BLYP predicts that CuSiO3·H2O (#148) has a computed smallest valence-to-conduction band separation at the same k-point of 0.95 eV. Measurements on CuSiO3·H2O (R-3) find a band gap of 3.8 eV (rhombohedral dioptase, hexahydrate, powder, 300 K, UV-VIS reflectance).
r2SCAN0 gives Ni2SiO4 spinel a computed smallest valence-to-conduction band separation at the same k-point of 6.84 eV.
PBE0 predicts that Re4Si7 (#8) has a computed smallest valence-to-conduction band separation at the same k-point of 1.15 eV. In the lab, ReSi1.75 (alloy, triclinic, P1) shows a smallest direct gap of 0.36 eV (298 K, optical measurements).
HSEsol gives zircon-type YVO4 a computed smallest valence-to-conduction band separation at the same k-point of 4.58 eV. Experiment gives it a band gap of 3.5 eV.
HSE06 gives Zn2MoO4(TeO3) (#4) a computed smallest valence-to-conduction band separation at the same k-point of 4.88 eV.
optB88-vdW gives monoclinic B2S3 a computed smallest valence-to-conduction band separation at the same k-point of 2.29 eV.
r2SCAN+rVV10 predicts that BaTiSi3O9 (P-6c2) has a computed smallest valence-to-conduction band separation at the same k-point of 3.76 eV.
HSE06 with spin-orbit coupling predicts that CsGeB3O7 (Pna21) (on the r2SCAN structure) has a computed smallest valence-to-conduction band separation at the same k-point of 6.72 eV. As measured, it has a band gap of 5.76 eV.